tetragonal VIr: theory against experiment

Lattice constant a. Calculations give 2.74 Å with r²SCAN and 2.72 Å with GGA-PBEsol. In the lab it is 2.74 Å (tetragonally distorted CsCl type) and 2.748 Å (diffraction).

Volume. Calculations give 13.32 Å³/atom with HISS+SOC, 13.18 Å³/atom with PBEsol+D3(BJ)-ATM, 13.79 Å³/atom with GAM, 13.44 Å³/atom with HSE06, 13.46 Å³/atom with GGA-PBEsol, 13.41 Å³/atom with AM05, 13.27 Å³/atom with SCAN, 13.7 Å³/atom with r²SCAN, 13.89 Å³/atom with GGA-PBE, 13.82 Å³/atom with MACE-MPA-0 (machine-learned potential), 13.93 Å³/atom with PW91, 14.08 Å³/atom with revPBE, 13.16 Å³/atom with LDA and 13.36 Å³/atom with SOGGA. In the lab it is 13.79 Å³/atom (diffraction) and 14.00 Å³/atom (diffraction).

Lattice constant c. Calculations give 3.64 Å with r²SCAN and 3.64 Å with GGA-PBEsol. In the lab it is 3.651 Å (diffraction).